Calculated properties

Formula  Theory  Formation energy [eV/atom]  expt.
γ-LiAlO2  r2SCAN meta-GGA  -3.0  formation enthalpy = -1190 kJ/mol (298 K, Kubaschewski's thermochemical tables)